We ran PBEsol on a sheet of tin platinum selenide SnPt₃Se₈ and found that its theoretical bandgap is 1.0 eV. We ran PET-OMAD-S (machine-learned potential) on a sheet of gold indium sulfide AuInS₂ (fixed AuInSe₂ cell) and found that its softest optical mode frequency at q = 0 (negative if unstable) is 20.84 cm^-1. When the manganese lead fluoride MnPbF₆ [P4/mmm, #123] is calculated with PBE+D3(BJ), the density of electronic states g(E) within roughly 0.2 eV on either side of the Fermi level is 0.174 states/eV per atom, the electron spin polarization in an energy window around EF is 40.41 % and the largest local magnetic moment (spin contribution) is 3.635 μB. When L12 AuAg3 [Pm-3m] is calculated with PBEsol, the formation energy from the elements is 0.0 eV atom⁻¹. When Al₂AsSb [P3m1, #156] (uniaxial [0001] strain of +1%) is calculated with PBE, the strain-induced change in total energy is 0.936 meV/atom and the tension-positive uniaxial stress is 1.119 GPa. When the iron cobalt boride FeCoB₂ [I4̄m2, #119] is calculated with MACE-MPA-0 (machine-learned potential) (remark: without LO-TO splitting), the highest-frequency Γ mode without LO–TO splitting is 739 cm^-1. When the titanium tantalum vanadium silicide Ti₂TaVSi₄ [Pmmm, #47] (uniaxial [100] strain of +1.2%) is calculated with PBE, the theoretical bandgap is 0.0 eV. When InGa4P5 [Imm2] (+4.5% uniaxial strain along [100], other dimensions held) is calculated with WC, the me* is 0.06 m_e. When BeSc₂P₂S [P6̄m2, #187] (under 3 GPa) is calculated with PBE0, the theoretical direct band gap is 2.549 eV. When magnesium telluride (MgTe) [Fm3̄m, #225] (uniaxial [111] strain of +2%) is calculated with PET-OMAD-S+D3(BJ) (machine-learned potential), the average volume per atom is 25 Å³/atom. Experiment gives unstrained MgTe (P63mc) a volume of 33.00 Å³/atom (diffraction). When β-tritin tetranitride is calculated with PBEsol, the average volume per atom is 16 Å³/atom. We ran PBE on TaSbSe₅ [I4mm, #107] and found that its density of electronic states g(E) within roughly 0.2 eV on either side of the Fermi level is 0.435 states/eV per atom.